Formula, Symmetry, System, Method, Remark, Result, measured
CdSb, "Pbca, orthorhombic", "(0 1 0) slab, 8.3 Å thick film", LDA, -, EA 4.04 eV, -
zinc blende AlAs, "F4̄3m, cubic", "(1 1 0) slab, 4.1 Å thick film", r²SCAN, -, ionisation energy 5.95 eV, AlAs (F-43m): ionisation energy = 6 eV
TiZr₂Hf₃N₆, "C2/m, monoclinic", -, MACE-MPA-0 (machine-learned potential), -, bulk modulus B_0 270 GPa, -
zinc blende GaAs, "F4̄3m, cubic", -, GGA-PBEsol, -, longitudinal sound speed in the polycrystalline material 4.889 km s⁻¹; transverse sound velocity v_t of the polycrystalline aggregate 2.853 km s⁻¹; Debye temperature Θ_D from the average sound velocity 332.6 K, "longitudinal speed of sound = 5.12 km/s, transverse speed of sound = 3.35 km/s (single crystal, 300 K, piezoelectrically active shear mode), Debye temperature = 340 K (zincblende)"
CoReB, -, "(100) thin film, ~8 Å thick", r²SCAN, -, work function φ 5.34 eV, -
Sn2S3Se, C2/m, "sheet, 2 layers", HSE06@PBE, -, EA 4.90 eV, -
AlScO₃, "R3c, rhombohedral", -, rigid-ion Morse (force field), -, elastic constant C44 95.62 GPa; Poisson's ratio from the Hill-averaged bulk and shear moduli 0.285; longitudinal sound speed in the polycrystalline material 9.434 km s⁻¹; transverse sound velocity v_t of the polycrystalline aggregate 5.174 km s⁻¹; Debye temperature Θ_D from the average sound velocity 796.0 K, "AlScO3 (Pnma): transverse speed of sound = 4.86 km/s (polycrystal, bulk density 4.15 g/cm3); AlScO3 (perovskite, Pnma): longitudinal speed of sound = 10.08 km/s (isotropic aggregate value)"
GaFe₃, "P4/mmm, tetragonal", "Al on the Ga site (Al_Ga), -0.75% biaxial strain in the (001) plane, 1/8 doping", GGA-PBEsol, -, density of states within about 0.4 eV of the Fermi energy 0.659 states/eV per atom; spin polarization near E_F -20.64 %; net μ_spin per cell 54.45 μB; maximum local spin moment 2.312 μB, -
PbCdPd₄La₂, "P3̄m1, trigonal", -, PET-MAD-S 1.6 (machine-learned potential), without LO-TO splitting, top zone-centre optical mode 144 cm-1, -
GaSe, P-6m2, "sheet, 4 layers", rev-vdW-DF2, -, ionisation energy 5.33 eV, GaSe (P-6m2): ionisation energy = 5.4 eV (ultraviolet photoemission in ultrahigh vacuum)
BGaAlSb₃, "P3m1, trigonal", "(112̄0) slab, 8.3 Å thick film", GGA-PBEsol, -, nearest-neighbor distance averaged over all atoms 2.450 angstrom; slab thickness d between the centres of the outermost atoms 7.279 angstrom; minimum interatomic distance 2.247 angstrom, -
Ge₂Si₅, "Imm2, orthorhombic", "neutral interstitial Cu (Cuᵢ), 28-site supercell, μ_Si at the Si-rich limit", LDA, doubtful: it includes the strain energy of another functional's geometry, formation enthalpy 1.16 eV, -
MoW₂Ge₂Si₄, "Fmm2, orthorhombic", -, GGA-PBEsol, -, lowest zone-center optical phonon frequency (negative if imaginary) 120.6 cm-1, -
LaSi2NbO8, I-4m2, "(100) surface, 10.3 Å film", HSE06@PBE, -, EA 3.71 eV, -
RhCo, P63/mmc, -, GGA-PBEsol, -, lowest zone-center optical phonon frequency (negative if imaginary) 87.54 cm-1, -
Ge₂Sb₂S₅, "P3̄m1, trigonal", -, r²SCAN+rVV10, -, average electron effective mass 0.24 mₑ, -
β-GaAlO₃, -, "(1 0 0) slab, 5.9 Å thick film", LDA, -, ionisation energy 7.23 eV, -
Re2SiGe, P21, -, PET-OMAD-S (machine-learned potential), -, bulk modulus B_0 237 GPa, -
NiCoGe₂, "Pmn2₁, orthorhombic", -, PET-OMat-S (machine-learned potential), -, volume 13.4 A^3/atom, -
TiO₂-II, "Pbcn, orthorhombic", "(0 0 1) slab, 7.3 Å thick film", PBE+U, -, EA 4.15 eV, TiO2 (phase not stated): electron affinity = 4.1 eV (from conduction band minimum versus vacuum)
Ga2Al3As4Sb, Cm, "Zn substituting for Ga (site 1 of 2), 1 in 6", GGA-PBE, doubtful, substitution energy E_sub 0.51 eV, -
ordered In₀.₅Ga₀.₅S, "R3m, rhombohedral", "two-dimensional crystal, 3 monolayers", HSE06@PBE, doubtful, ionisation energy 6.68 eV, -
ordered Ta₀.₄Nb₀.₆N, "P6̄m2, hexagonal", "neutral Nb monovacancy (V_Nb) (site 1 of 2), relative to the pure elements, supercell of 40 atoms", GGA-PBEsol, -, formation enthalpy 4.03 eV, -
PdTh, "Pnma, orthorhombic", -, r²SCAN, -, a-axis lattice constant 7.305 angstrom; lattice parameter b 4.577 angstrom; unit-cell parameter c 5.843 angstrom; ρ_calc 11.51 g/cm^3; nearest-neighbor distance averaged over all atoms 2.990 angstrom; minimum interatomic distance 2.954 angstrom, "a = 7.249, b = 4.571, c = 5.856 Å (diffraction, on the paper's own axes)"